Calculated properties

DFT-r2SCAN predicts that Ag2MgSnS4 [I-42m] (no spin) has a volume of 24 Å³/atom. rev-vdW-DF2 gives Bi1 Te3 Y1 [R3m] a volume of 34 Å³/atom. r2SCAN+rVV10 predicts that CuCSeO3F3 [R-3] has a volume of 13 Å³/atom. DFT-r2SCAN gives Mn1 Sn4 [I4/mmm] a volume of 26 Å³/atom. In experiments on AuZn (Pm-3m), the volume is 16.23 Å³/atom (diffraction). DFT-r2SCAN predicts that AuZn [P63/mmc] has a volume of 18 Å³/atom. DFT-r2SCAN predicts that Ga3 P1 Se3 [Pmn21] has a volume of 24 Å³/atom. DFT-r2SCAN gives Bi1 Mo1 O4 [Pna21] a volume of 13 Å³/atom. HSEsol predicts that K3 O8 Sn1 Tl3 [R-3m] has a volume of 16 Å³/atom. r2SCAN+rVV10 predicts that Ag1 Cu1 Hg1 Se4 Si1 [I-4] has a volume of 24 Å³/atom. DFT-r2SCAN predicts that Mg1 Nb3 Ru4 [Im-3m] has a volume of 15 Å³/atom. r2SCAN+rVV10 predicts that Cu2MgSiTe3S [Cm] has a volume of 25 Å³/atom. DFT-r2SCAN gives Bi1 Pd6 Sc1 [Fm-3m] a volume of 16 Å³/atom. B3LYP predicts that Ca7Zn24GeO32 [P1] (no spin) has a volume of 13 Å³/atom. r2SCAN+rVV10 gives La2 O4 [C2/m] a volume of 15 Å³/atom. DFT-r2SCAN predicts that Ag1 N48 Sc16 W15 [P1] has a volume of 12 Å³/atom. DFT-r2SCAN predicts that Lu2Mo3O12 (lutetium molybdate) [C2/c] has a volume of 13 Å³/atom. As measured, Bi7 O18 Ta3 (P1) has a volume of 14.47 Å³/atom (293 K, diffraction). DFT-HSE06 predicts that Bi7 O18 Ta3 [P1] has a volume of 15 Å³/atom. DFT-r2SCAN predicts that Au2 Ge1 O3 [P212121] has a volume of 15 Å³/atom. DFT-r2SCAN gives Rh16W7O42(SO6) [Fmmm] a volume of 11 Å³/atom. PBE0 predicts that Ca7 Hg1 O32 Sr24 [R3m] (spin-unpolarized) has a volume of 16 Å³/atom. DFT-r2SCAN predicts that Bi1 Mg2 N1 [R-3m] has a volume of 18 Å³/atom. revTPSS predicts that B2 Nb2 Ru1 [P4/mnc] has a volume of 12 Å³/atom. r2SCANh gives Cu5 Na1 S42 Si6 Y18 [R3] a volume of 20 Å³/atom. DFT-r2SCAN gives CuCd2GaS4 [I-42m] a volume of 22 Å³/atom.